First-principles data

compound  space group  system  functional  remark  result  experiment
ordered W₀.₅Mo₀.₅S₂  Amm2, No. 38  -  rev-vdW-DF2  -  calculated lowest direct bandgap 1.588 eV  W0.5Mo0.5S2 (alloy, P63/mmc): smallest direct gap 1.85 eV (photoluminescence)
SrMgPd₂Cd intermetallic  I4̄m2, No. 119  -  r²SCAN+SOC  -  N(E) within ~0.2 eV of EF 0.363 states/eV per atom  -
AsB₈P₃Sb₄  C2, No. 5  -  LAK  -  calculated lowest direct bandgap 1.393 eV  -
AuAg₃ intermetallic  Pmm2, No. 25  -  r2SCAN  doubtful  N(E) within ~0.2 eV of EF 0.294 states/eV per atom; mean Fermi speed 11.40 10⁵ m/s  -
BaSrAg2P2  P-3m1  -  r2SCAN  -  hole effective mass (harmonic mean over directions) 0.121 m₀  -
Pd₃Ag₂ intermetallic  P4/mmm, No. 123  +1% isotropic strain within the (001) plane  HSE06  -  N(E) within ~0.2 eV of EF 0.464 states/eV per atom; strain energy Es 1.096 meV atom⁻¹; mean biaxial stress (tension positive) 1.068 GPa  -
cesium zinc silicide (Cs₂ZnSi)  Cmcm, No. 63  -1% isotropic strain within the (001) plane  BEEF-vdW  -  calculated lowest direct bandgap 0.705 eV  -
cesium silver iodide (Cs₃Ag₂I)  P4/mmm, No. 123  -3% uniaxial strain parallel to [100]  HSE06  -  volume 48.0 Å³ per atom  -